Relaxed structures from a DFT study of Sc on Ge's site in GeO2 (P3121)

They can include metastable forms and reference structures, such as a clean host or a free molecule. Learned potentials proposed many of the starting structures, and made any amorphous part.

A periodic cell (Ge23O48Sc, net moment 1 μB), relaxed in HSE06 with forces of up to 0.17 eV/Å left:
72
Lattice="-4.9875 -8.6387 0 -9.9751 0 0 0 0 -11.3487" pbc="T T T"
Ge -11.014 -2.002 -11.299
O -6.589 -0.354 -10.989
O -4.283 -4.559 -10.899
O -9.189 -4.746 -10.785
O -1.627 -0.449 -10.798
O -13.981 -7.185 -10.118
O -8.712 -7.371 -10.012
O -11.227 -3.098 -9.969
O -6.194 -2.862 -9.984
Sc -8.168 -0.24 -9.866
Ge -5.242 -4.225 -9.48
Ge -2.68 -0.01 -9.48
Ge -10.198 -4.388 -9.413
O -11.263 -5.698 -8.975
O -3.69 -1.317 -8.956
O -6.313 -5.491 -8.948
O -9.03 -1.485 -8.706
O -11.763 -8.274 -8.243
O -6.728 -8.162 -8.107
O -4.227 -3.89 -8.098
O -9.272 -4.111 -7.964
Ge -11.126 -6.713 -7.584
Ge -6.156 -6.603 -7.616
Ge -3.607 -2.36 -7.564
Ge -8.689 -2.546 -7.427
O -4.517 -6.853 -7.095
O -9.507 -6.973 -7.036
O -7.002 -2.707 -7.003
O -1.987 -2.615 -6.991
O -12.001 -6.156 -6.205
O -7.021 -6.018 -6.22
O -4.516 -1.675 -6.243
O -9.441 -1.928 -5.978
Ge -8.652 -6.263 -5.683
Ge -3.686 -6.27 -5.691
Ge -6.137 -1.966 -5.689
Ge -1.15 -1.989 -5.594
O -4.233 -4.711 -5.172
O -6.825 -0.435 -5.218
O -1.711 -0.404 -5.166
O -9.254 -4.738 -5.113
O -13.801 -7.356 -4.34
O -8.764 -7.349 -4.324
O -6.184 -2.942 -4.254
O -11.302 -3.035 -4.213
Ge -12.736 -8.621 -3.804
Ge -7.7 -8.612 -3.81
Ge -5.181 -4.273 -3.772
Ge -10.2 -4.288 -3.715
O -6.274 -5.531 -3.291
O -3.663 -1.33 -3.296
O -11.224 -5.594 -3.232
O -8.751 -1.25 -3.16
O -11.706 -8.189 -2.473
O -6.732 -8.168 -2.436
O -9.187 -3.853 -2.359
O -4.121 -3.907 -2.439
Ge -11.133 -6.667 -1.865
Ge -6.122 -6.623 -1.944
Ge -3.458 -2.385 -1.931
Ge -8.504 -2.343 -1.831
O -4.456 -6.762 -1.505
O -9.483 -6.895 -1.368
O -6.852 -2.607 -1.387
O -1.808 -2.588 -1.397
O -4.281 -1.723 -0.551
O -11.996 -5.968 -0.53
O -6.963 -6.03 -0.538
O -9.312 -1.71 -0.364
Ge -3.697 -6.116 -0.063
Ge -5.938 -1.878 -0.067
Ge -8.596 -6.275 -0.01

A periodic cell (Ge23O48Sc, charge +1, net moment 2 μB), relaxed in HSE06 with forces of up to 0.31 eV/Å left:
72
Lattice="-4.9875 -8.6387 0 -9.9751 0 0 0 0 -11.3487" pbc="T T T"
Ge -11.058 -2.017 -11.315
O -4.296 -4.534 -10.934
O -6.625 -0.355 -10.896
O -9.206 -4.767 -10.83
O -1.631 -0.461 -10.784
O -13.908 -7.132 -10.129
O -8.692 -7.352 -9.991
O -11.227 -3.101 -9.953
O -6.245 -2.879 -9.972
Sc -8.076 -0.099 -9.71
Ge -10.237 -4.443 -9.481
Ge -5.253 -4.234 -9.506
Ge -2.678 -0.006 -9.465
O -11.248 -5.763 -8.969
O -6.289 -5.525 -8.968
O -3.713 -1.293 -8.942
O -9.119 -1.542 -8.609
O -11.74 -8.286 -8.076
O -6.665 -8.186 -8.117
O -4.241 -3.894 -8.123
O -9.256 -4.158 -8.041
Ge -6.105 -6.617 -7.626
Ge -3.632 -2.369 -7.577
Ge -11.057 -6.691 -7.518
Ge -8.698 -2.716 -7.292
O -4.457 -6.892 -7.115
O -9.436 -6.959 -7.01
O -7.014 -2.728 -6.963
O -2.01 -2.624 -6.999
O -11.965 -6.113 -6.178
O -6.95 -6.004 -6.226
O -4.53 -1.682 -6.249
O -9.509 -1.825 -6.059
Ge -3.659 -6.274 -5.692
Ge -8.568 -6.247 -5.658
Ge -6.128 -1.961 -5.648
Ge -1.221 -1.97 -5.596
O -9.199 -4.689 -5.171
O -4.231 -4.718 -5.188
O -6.824 -0.437 -5.185
O -1.77 -0.396 -5.157
O -13.795 -7.353 -4.341
O -8.725 -7.287 -4.278
O -11.274 -3.04 -4.236
O -6.202 -2.975 -4.249
Ge -12.749 -8.62 -3.773
Ge -7.723 -8.608 -3.766
Ge -10.17 -4.295 -3.752
Ge -5.186 -4.303 -3.783
O -11.161 -5.635 -3.299
O -6.268 -5.575 -3.313
O -3.709 -1.317 -3.282
O -8.776 -1.261 -3.17
O -11.74 -8.186 -2.426
O -6.723 -8.2 -2.408
O -9.184 -3.871 -2.378
O -4.146 -3.916 -2.441
Ge -11.112 -6.656 -1.889
Ge -6.112 -6.644 -1.948
Ge -3.525 -2.383 -1.916
Ge -8.54 -2.35 -1.83
O -4.445 -6.787 -1.507
O -9.481 -6.943 -1.362
O -6.881 -2.566 -1.385
O -1.874 -2.606 -1.391
O -11.977 -5.908 -0.574
O -6.952 -6.03 -0.55
O -4.337 -1.707 -0.535
O -9.352 -1.766 -0.354
Ge -3.676 -6.074 -0.111
Ge -8.58 -6.299 -0.026
Ge -5.989 -1.878 -0.047

A periodic cell (Ge23O48Sc, charge +3, net moment 2 μB), relaxed in DD-RSH-CAM with forces of up to 0.19 eV/Å left:
72
Lattice="-4.9875 -8.6387 0 -9.9751 0 0 0 0 -11.3487" pbc="T T T"
Ge -8.596 -6.277 -11.326
Ge -11.043 -2.006 -11.259
O -6.623 -0.323 -11.034
O -9.234 -4.783 -10.784
O -1.771 -0.511 -10.801
O -4.073 -4.822 -10.719
Sc -11.956 -7.419 -10.088
O -6.208 -3.005 -10.081
O -8.78 -7.397 -10.034
O -14.161 -8.194 -9.756
O -11.021 -2.976 -9.833
Ge -5.229 -4.277 -9.515
Ge -2.75 -0.014 -9.466
Ge -10.114 -4.348 -9.38
O -9.139 -0.516 -9.094
O -11.134 -5.704 -8.966
O -6.202 -5.6 -9.016
O -3.742 -1.289 -8.919
O -11.81 -8.037 -8.292
O -6.761 -8.13 -8.146
O -4.285 -3.87 -8.145
O -9.11 -4.147 -8.003
Ge -6.138 -6.617 -7.633
Ge -3.68 -2.369 -7.592
Ge -11.148 -6.729 -7.469
O -4.536 -6.791 -7.053
O -2.085 -2.627 -7.009
O -9.538 -6.948 -6.941
Ge -8.684 -3.359 -6.569
O -7.027 -3.048 -6.517
O -7.036 -6.006 -6.278
O -12.008 -5.976 -6.202
O -4.552 -1.746 -6.249
O -9.57 -1.984 -6.117
Ge -8.581 -6.366 -5.675
Ge -3.65 -6.262 -5.686
Ge -1.26 -1.984 -5.666
Ge -6.057 -2.026 -5.512
O -9.151 -4.652 -5.269
O -6.781 -0.518 -5.179
O -1.8 -0.439 -5.171
O -4.187 -4.767 -5.007
O -13.721 -7.37 -4.378
O -8.679 -7.308 -4.253
O -11.297 -3.047 -4.297
O -5.912 -2.872 -4
Ge -10.192 -4.229 -3.787
Ge -7.734 -0.014 -3.84
Ge -2.723 -0.031 -3.787
Ge -5.187 -4.371 -3.699
O -11.077 -5.619 -3.361
O -6.322 -5.544 -3.23
O -3.609 -1.409 -3.239
O -8.711 -1.283 -3.237
O -11.676 -8.173 -2.558
O -9.145 -3.848 -2.51
O -6.75 -8.228 -2.437
O -4.072 -4.067 -2.197
Ge -11.041 -6.698 -2.025
Ge -6.222 -6.691 -1.937
Ge -8.569 -2.337 -1.886
Ge -3.508 -2.325 -1.809
O -4.554 -6.71 -1.509
O -6.97 -2.594 -1.353
O -9.526 -6.904 -1.291
O -1.983 -2.768 -1.184
Ge -3.711 -5.354 -0.932
O -12.087 -6.038 -0.729
O -7.003 -6.075 -0.548
O -9.48 -1.759 -0.547
O -4.461 -1.795 -0.531
Ge -6.115 -1.889 -0.038

A periodic cell (Ge23O48Sc, charge +2, net moment 1 μB), relaxed in DD-RSH-CAM with forces of up to 0.16 eV/Å left:
72
Lattice="-4.9875 -8.6387 0 -9.9751 0 0 0 0 -11.3487" pbc="T T T"
Ge -8.623 -6.317 -11.311
Ge -11.008 -2.059 -11.221
O -6.55 -0.245 -11.1
O -9.299 -4.846 -10.755
O -4.168 -4.635 -10.801
O -1.754 -0.564 -10.818
O -4.361 -7.448 -10.18
O -8.668 -7.397 -9.992
O -6.248 -2.908 -10.048
Sc -12.315 -7.672 -9.882
O -11.078 -3.06 -9.816
O -14.111 -8.592 -9.641
Ge -5.278 -4.21 -9.525
Ge -2.649 -0.02 -9.452
Ge -10.204 -4.456 -9.354
O -6.253 -5.514 -8.987
O -11.211 -5.807 -8.91
O -3.668 -1.268 -8.887
O -4.308 -3.838 -8.16
O -11.778 -8.202 -8.092
O -6.678 -8.125 -8.128
O -9.177 -4.202 -7.989
Ge -6.076 -6.593 -7.66
Ge -3.674 -2.363 -7.583
Ge -11.109 -6.826 -7.426
O -4.463 -6.706 -7.097
O -2.104 -2.68 -6.957
O -9.47 -6.968 -6.947
Ge -8.701 -3.397 -6.585
O -7.045 -3.069 -6.541
O -6.967 -6.035 -6.266
O -4.571 -1.741 -6.253
O -11.934 -6.04 -6.137
O -9.572 -2.026 -6.096
Ge -8.519 -6.389 -5.68
Ge -13.576 -6.272 -5.684
Ge -1.256 -2.034 -5.632
Ge -6.078 -2.045 -5.53
O -9.122 -4.69 -5.261
O -6.805 -0.553 -5.151
O -1.787 -0.488 -5.141
O -4.131 -4.781 -4.985
O -13.76 -7.416 -4.414
O -8.649 -7.331 -4.26
O -11.271 -3.103 -4.269
O -5.903 -2.897 -4.029
Ge -10.161 -4.288 -3.765
Ge -2.714 -0.055 -3.766
Ge -7.765 -0.033 -3.825
Ge -5.155 -4.379 -3.695
O -11.054 -5.658 -3.313
O -6.328 -5.534 -3.262
O -3.592 -1.433 -3.215
O -8.74 -1.296 -3.2
O -11.717 -8.177 -2.549
O -9.083 -3.886 -2.519
O -6.748 -8.217 -2.427
O -4.057 -4.071 -2.207
Ge -11.079 -6.725 -1.95
Ge -6.251 -6.663 -1.948
Ge -8.54 -2.372 -1.87
Ge -3.481 -2.354 -1.782
O -4.577 -6.677 -1.567
O -6.925 -2.577 -1.364
O -9.533 -6.949 -1.285
O -1.939 -2.777 -1.189
Ge -3.734 -5.366 -0.901
O -12.113 -6.001 -0.714
O -7.053 -6.032 -0.583
O -9.436 -1.861 -0.501
O -4.43 -1.809 -0.511
Ge -6.097 -1.831 -0.041

A periodic cell (Ge23O48Sc, charge +1), relaxed in DD-RSH-CAM with forces of up to 0.12 eV/Å left:
72
Lattice="-4.9875 -8.6387 0 -9.9751 0 0 0 0 -11.3487" pbc="T T T"
Ge -6.392 -2.053 -11.151
O -9.206 -4.78 -10.855
O -4.26 -4.587 -10.915
O -1.772 -0.483 -10.801
O -13.926 -7.071 -10.061
O -7.386 -0.897 -10.132
O -8.614 -7.286 -9.95
O -11.091 -3.014 -9.956
O -6.26 -3.12 -9.841
Ge -10.148 -4.365 -9.485
Ge -5.104 -4.314 -9.452
Ge -7.632 -8.588 -9.441
O -8.383 -1.523 -9.338
O -11.121 -5.618 -8.869
O -6.171 -5.503 -8.832
O -3.663 -1.149 -8.779
Sc -13.696 -8.195 -8.605
O -6.389 -8.142 -8.273
O -9.062 -3.956 -8.189
O -4.08 -3.844 -8.159
O -11.98 -8.04 -7.836
Ge -8.317 -2.502 -7.771
Ge -3.521 -2.344 -7.551
Ge -11.088 -6.652 -7.487
Ge -6.102 -6.594 -7.543
O -4.434 -6.849 -7.055
O -1.882 -2.56 -7.123
O -9.471 -6.967 -6.991
O -6.805 -2.592 -7.043
O -9.4 -1.52 -6.788
O -6.964 -6.174 -6.163
O -11.925 -5.857 -6.178
O -4.367 -1.816 -6.149
Ge -10.89 -1.897 -5.878
Ge -8.581 -6.417 -5.632
Ge -13.503 -6.225 -5.639
Ge -5.996 -1.954 -5.646
O -1.641 -0.501 -5.181
O -9.1 -4.877 -5.127
O -4.265 -4.8 -5.062
O -6.589 -0.452 -5.093
O -10.874 -2.966 -4.543
O -13.637 -7.427 -4.434
O -6.254 -3.059 -4.366
O -8.658 -7.513 -4.33
Ge -10.128 -4.349 -3.868
Ge -5.297 -4.339 -3.755
Ge -2.633 -0.135 -3.797
Ge -7.621 -0.005 -3.79
O -11.191 -5.571 -3.29
O -6.305 -5.64 -3.287
O -8.61 -1.321 -3.316
O -3.702 -1.323 -3.164
O -6.635 -8.263 -2.485
O -9.254 -3.886 -2.47
O -11.739 -8.125 -2.409
O -4.489 -3.798 -2.341
Ge -6.122 -6.715 -1.954
Ge -11.119 -6.603 -1.903
Ge -8.722 -2.351 -1.946
Ge -3.898 -2.297 -1.751
O -4.478 -6.766 -1.478
O -9.533 -6.909 -1.319
O -7.213 -2.607 -1.179
O -2.347 -2.669 -1.133
O -9.729 -1.685 -0.745
O -6.987 -6.14 -0.584
O -12.008 -5.986 -0.571
O -4.87 -1.579 -0.477
Ge -3.678 -6.133 -0.091
Ge -8.592 -6.296 -0.021
Ge -1.25 -2.017 -0.004

A periodic cell (Ge23O48Sc, net moment 1 μB), relaxed in DD-RSH-CAM:
72
Lattice="-4.9875 -8.6387 0 -9.9751 0 0 0 0 -11.3487" pbc="T T T"
Ge -11.072 -2.034 -11.322
O -4.284 -4.579 -10.911
O -6.669 -0.404 -10.928
O -9.211 -4.812 -10.776
O -1.67 -0.516 -10.774
O -13.955 -7.15 -10.124
O -8.654 -7.384 -10.021
O -11.214 -3.131 -10.004
O -6.203 -2.917 -10.019
Sc -8.007 -0.061 -9.623
Ge -5.22 -4.222 -9.51
Ge -2.647 -0.001 -9.46
Ge -10.192 -4.383 -9.44
O -11.185 -5.697 -8.91
O -6.23 -5.485 -8.924
O -3.663 -1.245 -8.875
O -8.957 -1.456 -8.759
O -4.221 -3.832 -8.16
O -6.666 -8.113 -8.145
O -11.649 -8.193 -7.994
O -9.289 -4.05 -8.013
Ge -6.079 -6.593 -7.625
Ge -3.63 -2.344 -7.557
Ge -11.021 -6.583 -7.464
Ge -8.705 -2.514 -7.478
O -4.462 -6.842 -7.084
O -9.431 -6.883 -6.964
O -7.056 -2.655 -6.997
O -2.046 -2.614 -6.959
O -4.569 -1.722 -6.259
O -11.988 -6.081 -6.161
O -6.934 -6.04 -6.228
O -9.497 -1.931 -6.066
Ge -3.655 -6.279 -5.674
Ge -6.167 -1.981 -5.694
Ge -8.523 -6.258 -5.631
Ge -11.135 -2.033 -5.604
O -6.802 -0.478 -5.154
O -9.193 -4.78 -5.086
O -4.243 -4.769 -5.137
O -1.718 -0.491 -5.115
O -13.748 -7.391 -4.376
O -8.645 -7.357 -4.322
O -11.253 -3.105 -4.267
O -6.196 -3.009 -4.322
Ge -5.209 -4.3 -3.79
Ge -7.745 -0.009 -3.788
Ge -2.682 -0.015 -3.776
Ge -10.18 -4.336 -3.741
O -6.272 -5.55 -3.288
O -11.165 -5.632 -3.228
O -8.735 -1.27 -3.18
O -3.66 -1.311 -3.247
O -11.751 -8.168 -2.467
O -4.196 -3.875 -2.472
O -6.702 -8.165 -2.447
O -9.199 -3.86 -2.413
Ge -6.144 -6.624 -1.951
Ge -11.15 -6.68 -1.865
Ge -8.57 -2.362 -1.86
Ge -3.56 -2.386 -1.907
O -4.507 -6.731 -1.488
O -6.947 -2.589 -1.376
O -1.948 -2.605 -1.353
O -9.543 -6.924 -1.316
O -7.025 -6.056 -0.591
O -12.041 -5.99 -0.571
O -4.425 -1.747 -0.58
O -9.439 -1.79 -0.473
Ge -3.715 -6.118 -0.083
Ge -6.054 -1.897 -0.063
Ge -8.616 -6.312 -0.011

A periodic cell (Ge23O48Sc, charge -1), relaxed in DD-RSH-CAM with forces of up to 0.12 eV/Å left:
72
Lattice="-4.9875 -8.6387 0 -9.9751 0 0 0 0 -11.3487" pbc="T T T"
Ge -11.074 -2.052 -11.305
O -6.707 -0.39 -10.988
O -4.302 -4.613 -10.912
O -1.682 -0.53 -10.774
O -9.214 -4.81 -10.749
O -13.921 -7.163 -10.06
O -8.642 -7.382 -10.026
O -11.228 -3.163 -10.003
O -6.2 -2.917 -10.033
Ge -7.632 -8.638 -9.458
Ge -5.225 -4.22 -9.516
Sc -7.844 -0.004 -9.459
Ge -10.212 -4.416 -9.398
O -11.19 -5.716 -8.882
O -6.241 -5.473 -8.911
O -8.939 -1.476 -8.85
O -3.651 -1.258 -8.891
O -4.226 -3.827 -8.166
O -6.672 -8.105 -8.142
O -9.286 -4.027 -8.003
O -11.694 -8.248 -7.933
Ge -6.088 -6.584 -7.609
Ge -3.63 -2.342 -7.566
Ge -11.083 -6.755 -7.496
Ge -8.699 -2.476 -7.527
O -4.482 -6.833 -7.059
O -9.447 -6.891 -6.977
O -7.063 -2.658 -6.998
O -2.042 -2.594 -6.976
O -4.556 -1.739 -6.253
O -11.953 -6.037 -6.176
O -6.957 -6.033 -6.225
O -9.497 -1.878 -6.112
Ge -13.575 -6.276 -5.693
Ge -8.56 -6.261 -5.664
Ge -6.169 -1.97 -5.713
Ge -11.122 -2.02 -5.625
O -9.177 -4.776 -5.073
O -4.224 -4.775 -5.144
O -6.753 -0.479 -5.108
O -1.716 -0.488 -5.113
O -13.719 -7.376 -4.374
O -8.649 -7.347 -4.33
O -11.235 -3.094 -4.29
O -6.194 -3.021 -4.349
Ge -7.672 -8.637 -3.785
Ge -10.185 -4.341 -3.753
Ge -5.196 -4.297 -3.812
Ge -7.731 0 -3.783
O -6.242 -5.545 -3.275
O -11.182 -5.619 -3.218
O -8.729 -1.264 -3.192
O -3.658 -1.292 -3.242
O -11.74 -8.16 -2.459
O -6.706 -8.148 -2.454
O -4.187 -3.86 -2.493
O -9.213 -3.863 -2.421
Ge -11.157 -6.668 -1.853
Ge -6.133 -6.618 -1.939
Ge -8.587 -2.363 -1.873
Ge -3.568 -2.376 -1.906
O -4.51 -6.766 -1.448
O -6.965 -2.607 -1.39
O -9.544 -6.9 -1.314
O -1.967 -2.605 -1.341
O -12.052 -5.981 -0.569
O -7.031 -6.045 -0.59
O -4.457 -1.744 -0.595
O -9.468 -1.805 -0.505
Ge -6.093 -1.883 -0.075
Ge -8.62 -6.296 -0.001
Ge -3.712 -6.164 -0.035

A periodic cell (Ge23O48Sc, net moment 1 μB), relaxed in DD-RSH-CAM with forces of up to 0.13 eV/Å left:
72
Lattice="-4.9875 -8.6387 0 -9.9751 0 0 0 0 -11.3487" pbc="T T T"
Ge -11.018 -2.026 -11.306
O -6.661 -0.43 -11.024
O -4.261 -4.584 -10.893
O -9.185 -4.818 -10.753
O -1.616 -0.51 -10.756
O -8.66 -7.416 -10.057
O -13.953 -7.184 -10.139
O -11.184 -3.137 -10.007
O -6.179 -2.908 -10.031
Sc -8.094 -0.188 -9.788
Ge -5.215 -4.223 -9.505
Ge -2.643 -0.011 -9.472
Ge -10.185 -4.402 -9.427
O -11.213 -5.701 -8.939
O -6.234 -5.488 -8.942
O -3.647 -1.273 -8.907
O -8.978 -1.497 -8.737
O -11.737 -8.214 -8.113
O -6.709 -8.104 -8.137
O -4.232 -3.834 -8.145
O -9.297 -4.081 -7.988
Ge -6.13 -6.58 -7.623
Ge -3.635 -2.34 -7.563
Ge -11.1 -6.635 -7.517
Ge -8.71 -2.544 -7.453
O -4.531 -6.845 -7.053
O -9.514 -6.908 -6.973
O -7.06 -2.683 -6.976
O -2.056 -2.602 -6.949
O -7.022 -6 -6.264
O -4.583 -1.684 -6.288
O -12.037 -6.102 -6.204
O -9.499 -1.962 -6.038
Ge -8.602 -6.251 -5.657
Ge -3.69 -6.275 -5.674
Ge -6.17 -1.964 -5.698
Ge -1.169 -2.018 -5.598
O -6.84 -0.465 -5.188
O -9.238 -4.771 -5.072
O -4.254 -4.752 -5.142
O -1.7 -0.46 -5.128
O -13.763 -7.372 -4.359
O -8.666 -7.351 -4.342
O -6.15 -2.945 -4.293
O -11.279 -3.071 -4.245
Ge -12.733 -8.626 -3.797
Ge -7.656 -8.618 -3.793
Ge -5.184 -4.259 -3.779
Ge -10.201 -4.299 -3.719
O -6.261 -5.494 -3.271
O -11.185 -5.595 -3.205
O -3.62 -1.291 -3.247
O -8.717 -1.242 -3.146
O -11.713 -8.154 -2.503
O -6.689 -8.122 -2.467
O -4.13 -3.862 -2.48
O -9.227 -3.816 -2.384
Ge -6.125 -6.59 -1.953
Ge -11.139 -6.671 -1.866
Ge -3.487 -2.374 -1.92
Ge -8.53 -2.345 -1.842
O -4.487 -6.705 -1.493
O -6.904 -2.639 -1.398
O -1.869 -2.568 -1.363
O -9.523 -6.899 -1.337
O -12.021 -6.011 -0.551
O -7.007 -6.046 -0.583
O -4.363 -1.771 -0.579
O -9.36 -1.753 -0.414
Ge -3.698 -6.123 -0.072
Ge -6.001 -1.921 -0.098
Ge -8.602 -6.309 -0.018

A periodic cell (Ge23O48Sc, charge +1, net moment 2 μB), relaxed in DD-RSH-CAM with forces of up to 0.13 eV/Å left:
72
Lattice="-4.9875 -8.6387 0 -9.9751 0 0 0 0 -11.3487" pbc="T T T"
Ge -8.618 -6.314 -11.346
Ge -11.073 -2.03 -11.316
O -4.258 -4.551 -10.856
O -6.696 -0.421 -10.911
O -9.223 -4.817 -10.774
O -1.639 -0.503 -10.753
O -14.023 -7.138 -10.256
O -8.659 -7.389 -10.012
O -11.222 -3.133 -10.002
O -6.22 -2.903 -10.021
Ge -5.247 -4.189 -9.468
Sc -7.94 -0.135 -9.547
Ge -2.644 -0.002 -9.451
Ge -10.208 -4.389 -9.441
O -11.206 -5.712 -8.914
O -6.209 -5.505 -8.936
O -3.661 -1.248 -8.873
O -8.924 -1.492 -8.755
O -6.648 -8.108 -8.146
O -4.228 -3.823 -8.142
O -11.618 -8.183 -7.995
O -9.304 -4.077 -8.007
Ge -6.088 -6.589 -7.603
Ge -8.706 -2.556 -7.452
Ge -3.622 -2.334 -7.544
Ge -10.996 -6.563 -7.448
O -4.443 -6.821 -7.116
O -9.408 -6.87 -6.96
O -7.049 -2.668 -6.995
O -2.038 -2.616 -6.958
O -4.567 -1.714 -6.253
O -11.977 -6.082 -6.154
O -6.921 -6.027 -6.208
O -9.498 -1.933 -6.062
Ge -3.648 -6.278 -5.681
Ge -6.16 -1.992 -5.685
Ge -8.515 -6.246 -5.614
Ge -11.14 -2.027 -5.599
O -6.808 -0.487 -5.161
O -9.183 -4.759 -5.091
O -4.235 -4.771 -5.131
O -1.732 -0.483 -5.125
O -13.753 -7.39 -4.384
O -8.651 -7.344 -4.305
O -11.258 -3.093 -4.258
O -6.183 -3.013 -4.306
Ge -5.199 -4.307 -3.783
Ge -7.754 -0.014 -3.8
Ge -2.702 -0.025 -3.788
Ge -10.174 -4.318 -3.747
O -6.266 -5.557 -3.285
O -3.675 -1.329 -3.26
O -11.155 -5.628 -3.249
O -8.746 -1.267 -3.182
O -11.768 -8.166 -2.467
O -6.731 -8.188 -2.444
O -9.205 -3.861 -2.405
O -4.193 -3.906 -2.433
Ge -6.198 -6.643 -1.963
Ge -11.113 -6.69 -1.908
Ge -8.582 -2.358 -1.863
Ge -3.557 -2.386 -1.913
O -4.55 -6.781 -1.468
O -6.953 -2.585 -1.387
O -9.533 -6.94 -1.31
O -1.956 -2.612 -1.339
O -7.025 -6.059 -0.581
O -12.023 -5.972 -0.609
O -4.429 -1.748 -0.583
O -9.439 -1.782 -0.467
Ge -3.702 -5.958 -0.255
Ge -6.056 -1.903 -0.084

A periodic cell (Ge23O48Sc, charge +1, net moment 2 μB), relaxed in HSE06 with forces of up to 0.15 eV/Å left:
72
Lattice="-4.9875 -8.6387 0 -9.9751 0 0 0 0 -11.3487" pbc="T T T"
Ge -8.61 -6.295 -11.342
Ge -11.061 -2.011 -11.313
O -4.257 -4.501 -10.876
O -6.699 -0.365 -10.926
O -9.228 -4.764 -10.807
O -1.64 -0.45 -10.785
O -14.072 -7.124 -10.24
O -8.702 -7.359 -9.973
O -11.269 -3.104 -9.967
O -6.259 -2.87 -9.988
Ge -5.272 -4.185 -9.462
Sc -7.959 -0.114 -9.547
Ge -10.234 -4.39 -9.444
Ge -2.668 0 -9.45
O -6.252 -5.531 -8.968
O -11.251 -5.744 -8.947
O -3.705 -1.275 -8.907
O -8.945 -1.507 -8.783
O -6.651 -8.165 -8.109
O -4.234 -3.873 -8.105
O -11.621 -8.235 -7.975
O -9.313 -4.118 -7.983
Ge -6.081 -6.611 -7.608
Ge -10.987 -6.594 -7.458
Ge -8.697 -2.568 -7.454
Ge -3.612 -2.351 -7.543
O -4.399 -6.844 -7.158
O -9.365 -6.902 -6.995
O -7.007 -2.692 -7.031
O -1.991 -2.637 -6.995
O -6.877 -6.011 -6.178
O -4.522 -1.691 -6.215
O -11.931 -6.057 -6.126
O -9.453 -1.9 -6.037
Ge -3.634 -6.261 -5.688
Ge -6.15 -1.977 -5.688
Ge -8.506 -6.237 -5.615
Ge -11.125 -2.008 -5.604
O -4.237 -4.725 -5.166
O -6.814 -0.438 -5.206
O -1.731 -0.435 -5.16
O -9.183 -4.719 -5.119
O -13.794 -7.362 -4.358
O -8.692 -7.324 -4.272
O -6.223 -2.982 -4.271
O -11.293 -3.067 -4.232
Ge -5.218 -4.304 -3.783
Ge -7.773 -0.015 -3.807
Ge -2.721 -0.031 -3.79
Ge -10.191 -4.319 -3.744
O -11.193 -5.658 -3.283
O -6.3 -5.585 -3.314
O -3.719 -1.358 -3.293
O -8.786 -1.293 -3.213
O -11.769 -8.218 -2.439
O -6.732 -8.241 -2.409
O -9.21 -3.908 -2.366
O -4.197 -3.95 -2.4
Ge -6.192 -6.665 -1.959
Ge -11.103 -6.71 -1.907
Ge -8.571 -2.373 -1.86
Ge -3.55 -2.398 -1.907
O -4.509 -6.814 -1.49
O -6.91 -2.607 -1.413
O -1.913 -2.628 -1.369
O -9.488 -6.965 -1.339
O -11.98 -5.959 -0.573
O -6.981 -6.038 -0.545
O -4.387 -1.716 -0.545
O -9.395 -1.752 -0.433
Ge -3.689 -5.946 -0.247
Ge -6.049 -1.875 -0.08

A periodic cell (Ge23O48Sc, charge +1), relaxed in r2SCAN with forces of up to 0.33 eV/Å left:
72
Lattice="-4.9875 -8.6387 0 -9.9751 0 0 0 0 -11.3487" pbc="T T T"
Ge -6.364 -2.034 -11.172
O -4.23 -4.5 -10.957
O -9.192 -4.669 -10.916
O -1.809 -0.385 -10.884
O -7.424 -0.84 -10.2
O -13.99 -7.019 -9.997
O -8.714 -7.24 -9.893
O -11.163 -2.945 -9.908
O -6.302 -3.1 -9.794
Ge -10.183 -4.348 -9.494
Ge -7.697 -8.599 -9.441
Ge -5.126 -4.351 -9.447
O -8.47 -1.589 -9.411
O -11.203 -5.655 -8.946
O -6.294 -5.545 -8.888
O -3.761 -1.234 -8.85
Sc -13.711 -8.251 -8.593
O -6.416 -8.236 -8.213
O -9.072 -4.034 -8.126
O -4.078 -3.979 -8.077
O -11.951 -8.14 -7.832
Ge -8.277 -2.533 -7.766
Ge -11.058 -6.696 -7.518
Ge -6.129 -6.615 -7.527
Ge -3.507 -2.402 -7.546
O -1.806 -2.616 -7.174
O -9.378 -7.004 -7.058
O -4.407 -6.871 -7.068
O -6.697 -2.647 -7.074
O -9.325 -1.478 -6.729
O -11.845 -5.836 -6.153
O -6.901 -6.074 -6.078
O -4.278 -1.77 -6.085
Ge -10.884 -1.863 -5.863
Ge -8.583 -6.35 -5.624
Ge -13.477 -6.192 -5.627
Ge -5.966 -1.911 -5.623
O -1.653 -0.378 -5.257
O -9.145 -4.746 -5.204
O -4.251 -4.693 -5.121
O -6.571 -0.34 -5.133
O -13.721 -7.373 -4.352
O -11.031 -2.892 -4.438
O -8.743 -7.435 -4.257
O -6.33 -3.001 -4.288
Ge -10.216 -4.339 -3.87
Ge -5.327 -4.343 -3.753
Ge -2.675 -0.121 -3.811
Ge -7.651 -0.001 -3.774
O -8.686 -1.375 -3.412
O -6.364 -5.696 -3.327
O -11.288 -5.641 -3.346
O -3.798 -1.361 -3.25
O -6.641 -8.359 -2.425
O -9.298 -3.973 -2.411
O -11.74 -8.235 -2.312
O -4.465 -3.9 -2.285
Ge -8.697 -2.386 -1.964
Ge -6.09 -6.758 -1.936
Ge -11.083 -6.648 -1.896
Ge -3.873 -2.324 -1.765
O -4.381 -6.833 -1.52
O -9.423 -6.95 -1.387
O -7.104 -2.671 -1.276
O -2.236 -2.706 -1.253
O -9.619 -1.605 -0.697
O -6.879 -6.091 -0.501
O -11.906 -5.973 -0.487
O -4.776 -1.524 -0.43
Ge -3.644 -6.112 -0.084
Ge -8.559 -6.252 -0.015
Ge -1.219 -1.966 -0.034
